First-principles data

InPt<sub>2</sub>Gd (10-10) (space group P6<sub>3</sub>/mmc) (11.8-Å-thick slab) was studied in DFT (PBEsol), where its mean nearest-neighbor separation equals 2.735 angstrom, its geometric slab thickness excluding atomic radii equals 10.09 angstrom and its minimum interatomic distance equals 2.638 angstrom.
Al<sub>4</sub>Ni<sub>3</sub>Ti (space group I4/mmm) was studied in r2SCAN meta-GGA, where its theoretical energy gap equals 0.00 eV.
Within DFT (PBEsol), InCo<sub>2</sub>Y (001) (space group Pmma) (7.1-Å-thick slab) is found to have a surface energy σ of 0.91 J/m^2.
Ir substituting for Os in CsRb2OsO4 (space group I-4m2) (1 in 4) was studied in r2SCAN+D3(BJ) (remark: doubtful: the cell's symmetry or starting geometry may have kept it from a lower structure), where its average DOS within approximately ±0.4 eV of the Fermi level equals 0.316 states/eV per atom and its degree of spin polarisation around E<sub>F</sub> equals 95.70 %.
The (100) surface of Bi2Se2Te (space group Immm) (10.6 Å film) was studied in HSE12s, where its theoretical min. direct gap equals 0.765 eV. In the lab, bulk Bi2Se2Te (alloy, R-3m) shows a band gap of 0.25 eV (ARPES at 10-80 K).
Al<sub>3</sub>IrLa (100) (space group I4mm) (10.7-Å-thick slab) was studied in r2SCAN+D3(BJ), where its surface energy σ equals 1.66 J/m^2.
SnPb<sub>2</sub>S<sub>2</sub>Te (space group P-3m1) was studied in DFT (PBEsol), where its volume per atom equals 27.3 Å³ per atom.
A Sb dopant on a Sn site (SbSn) in SnIn<sub>4</sub>Ag<sub>3</sub> (space group P3m1) (1/4 substitution) was studied in r2SCAN meta-GGA (remark: doubtful: the cells may differ in a second way, such as a distortion that only some of them made, so their differences needn't come from the stated change), where its substitution energy equals 0.01 eV.